Computed values

DFT-PBEsol predicts that CoSeS (space group Pmn2₁) (ferromagnetic configuration) has a lattice parameter a of 3.494 angstrom, a lattice parameter b of 4.655 angstrom, a lattice parameter c of 5.552 angstrom, a mass density of 6.250 g/cc and a nearest-neighbor distance averaged over all atoms of 2.272 angstrom.
TM predicts that ScTi₄Tl₅ intermetallic (space group P4/mmm) (remark: doubtful: the cells may be in different spin or electronic states, so their differences needn't come from the stated change) has a near-Fermi-level density of states (DOS, window half-width ≈ 0.2 eV) of 0.764 states/eV per atom.
DFT-HSE06 gives Hg₂GeTe₄ (space group I4̄2m) an E_f of -0.18 eV/atom.
PET-MAD-S 1.6 (machine-learned potential) gives ZrIrSi (zirconium iridium silicide) (space group Pnma) a G_VRH of 88.11 GPa, a Young's modulus E in the Hill approximation of 225.1 GPa, a Poisson's ratio (Hill) of 0.277, a polycrystalline longitudinal sound velocity of 5.164 km/s, an isotropic aggregate VS of 2.866 km/s and a Debye temperature from elastic wave velocities of 376.6 K.
DFT-PBEsol predicts that FeNi₂Se₄ (iron nickel selenide) (space group C2/m) (parallel magnetic moments) has a calculated Eg of 0.00 eV. Measurements on FeNi2Se4 (C2/m) find a band gap of 0 eV (metallic, no gap).
PBEsol+DMFT gives SrCuMnGe₂ (strontium copper manganese germanide) (space group I4̄m2) (uniaxially strained by +1% along [001]) a calculated Eg of 0.00 eV.
DFT-r2SCAN predicts that MgAg₂SnTe₄ (magnesium silver tin telluride) (space group Aem2) has an atomic volume of 33.6 Å^3/atom.
HSE12s gives BaZnPbGa2 (space group Imm2) a near-Fermi-level density of states (DOS, window half-width ≈ 0.2 eV) of 0.216 states/eV per atom.
DFT (LDA) gives Zr₃VAu₂ intermetallic (space group Cm) a near-Fermi-level density of states (DOS, window half-width ≈ 0.2 eV) of 0.886 states/eV per atom.
rVV10 predicts that C₆H₁₀O₃ (space group P3₂) (at 6 GPa) has a lowest zone-centre optic mode frequency (negative when imaginary) of 53.50 1/cm.
DFT-HSE06 predicts that Si2H7NS (space group Cc) has a calculated minimum direct energy gap of 4.007 eV.
SevenNet-l3i5 (machine-learned potential) gives Ca₅Pt₂Sn intermetallic (space group I4/mcm) an atomic volume of 27.8 Å^3/atom.
DFT (LDA) predicts that W₂CoPt₂Si₄ (tungsten cobalt platinum silicide) (space group P3m1) (keeping the W₂CoNi₂Si₄ lattice) has a near-Fermi-level density of states (DOS, window half-width ≈ 0.2 eV) of 0.396 states/eV per atom.
DFT (LDA) predicts that Cd₂As₂O₇ (space group P1̄) has a directionally averaged hole effective mass (harmonic mean) of 1.696 m₀.
DFT-r2SCAN predicts that Al₂TeO₆ (space group P3̄1m) ((112̄0) plane strained biaxially by -1.5%) has a directionally averaged hole effective mass (harmonic mean) of 0.991 m₀, an E(ε) − E(0) of 7.344 meV atom⁻¹ and a mean in-plane stress σ∥ (positive = tensile) of -8.327 GPa.
MACE-MPA-0 (machine-learned potential) predicts that HfZr2GeS8 (space group C222) has a lowest zone-centre optic mode frequency (negative when imaginary) of -67.13 1/cm.
rev-vdW-DF2 predicts that Sn₂WMoS₈ (tin tungsten molybdenum sulfide) (space group P3m1) (under uniaxial strain of -1.5% in the [11̄00] direction, other dimensions fixed) has a nearest-neighbor distance averaged over all atoms of 2.494 angstrom, a minimum first-shell distance around Mo of 2.448 angstrom and a longest Mo–neighbour distance in the first coordination sphere of 2.462 angstrom.
r²SCAN+D3(BJ) predicts that C₂H₃AuClN (space group P2₁/m) has a minimum first-shell distance around Cl of 2.282 angstrom and a longest Cl–neighbour distance in the first coordination sphere of 2.282 angstrom.
r²SCAN+D3(BJ) predicts that C₁₆H₆S₆ (space group C2/c) (at 1.5 GPa) has a longest H–neighbour distance in the first coordination sphere of 1.081 angstrom and a relative volume variation of -7.896 %.
BLYP gives MoSe2 (space group Pa-3) a near-Fermi-level density of states (DOS, window half-width ≈ 0.4 eV) of 0.612 states/eV per atom, a spin polarization near the Fermi level of -11.55 % and a maximum local spin moment of 1.764 μ_B.
DFT (LDA) gives Mg₂CdCl₆ (magnesium cadmium chloride) (space group C2/m) a calculated Eg of 3.94 eV.
DFT (LDA) predicts that Hf₅Ru₃ intermetallic (space group P4/mmm) has a calculated Eg of 0.00 eV.
BLYP predicts that NaInHfF₆ (sodium indium hafnium fluoride) (space group P312) ((101̄0) plane strained biaxially by +1%) has a directionally averaged hole effective mass (harmonic mean) of 1.676 m₀, an E(ε) − E(0) of 0.366 meV atom⁻¹ and a mean in-plane stress σ∥ (positive = tensile) of 0.282 GPa.
DFT-PBEsol predicts that Ag₄Fe₂Sn₂Se₇S (space group Pm) has a near-Fermi-level density of states (DOS, window half-width ≈ 0.4 eV) of 0.379 states/eV per atom and a maximum local spin moment of 3.057 μ_B.